Calculated properties

| Compound | Space group | System | Functional | Result | observed |
|---|---|---|---|---|---|
| ordered ZnSn0.5Ge0.5N2 | Pmn21 | - | r2SCAN | magnetic moment 0.00 μB per atom | - |
| Sr8Al11SbO24Se2 | P-4 | (112) surface | r2SCAN | surface energy 1.00 J/m² | - |
| CdGa2SnAs4 | I-42m | Ta on Sn's site | the study of a defect in HSE06 (with r2SCAN+rVV10's lattice and size correction) | defect's donor level by HSE06, below the conduction-band bottom 0.19 eV; defect's deepest level by HSE06, from the nearer band edge 0.19 eV | - |
| Cu2KSe2 | I4/mmm | - | r2SCAN | mean surface energy of the equilibrium shape 0.28 J/m²; flatness of the equilibrium shape 1.281; elongation of the equilibrium shape 1; formation energy of a 5 nm particle -0.594 eV per atom | - |
| V2Bi24O41 | P222 | S_V | the study of a defect (r2SCAN, against HSE06's band edges) | defect's formation energy in mid-gap, under the growth that favours it -0.34 eV | - |
| Pb2Tl2Se3 | C2/m | - | r2SCAN+rVV10 | magnetic moment 0.00 μB per atom | - |
| ordered Mg0.75Cd0.25Se | P-43m | - | r2SCAN+rVV10 | formation energy -1.27 eV per atom | - |
| body-centered cubic trisilver phosphate | - | temperature: 300 | self-consistent phonons (a learned potential corrected by r2SCAN, on DFT's structure as the potential relaxed it when warm) | lowest static frequency in the superlattice at 300 K by SCPH in a potential corrected to r2SCAN -15 cm⁻¹; static frequency of the softest mode that doubles the cell at 300 K by SCPH in a potential corrected to r2SCAN 7 cm⁻¹; static frequency of the lowest optical mode at Γ at 300 K by SCPH in a potential corrected to r2SCAN -15 cm⁻¹; static frequency of the lowest optical mode at Γ, if it's polar, at 300 K by SCPH in a potential corrected to r2SCAN -15 cm⁻¹; anharmonicity σ, with zero-point motion, at 300 K by SCPH in a potential corrected to r2SCAN 0.27; volume at 300 K by SCPH in a potential corrected to r2SCAN 13.81 Å³ per atom | volume = 13.68 Å³/atom (diffraction) |
| HgLi2SiSe4 | Pmn21 | - | r2SCAN+rVV10, with faces that a learned potential relaxed and DFT didn't | formation energy of a 5 nm particle, from slabs that a learned potential relaxed and DFT didn't -0.752 eV per atom | - |
| NiCo4Zr5 | P4/mmm | (203) surface plane | r2SCAN | surface energy 2.31 J/m² | - |
| Pd4La3 | R-3 | (11-20) surface plane | PBEsol | surface energy 1.03 J/m² | - |
| PbTi3C2 | P63/mmc | spin polarization neglected | r2SCAN | formation energy -0.81 eV per atom | - |
| CdAgSr2 | Amm2 | - | r2SCAN | magnetic moment 0.00 μB per atom | - |
| Sc6BiLa17O36 | P1 | (001) surface plane | r2SCAN | surface energy 0.97 J/m² | - |
| Cu3SiO4 | I-42m | - | r2SCAN+U | largest atomic moment 0.55 μB; magnetisation 0.00 T; lead of parallel spins over the best other order -4 meV per magnetic atom | - |
| CdI2-type nickel(IV) oxide | - | - | r2SCAN+U | formation energy -0.69 eV per atom | - |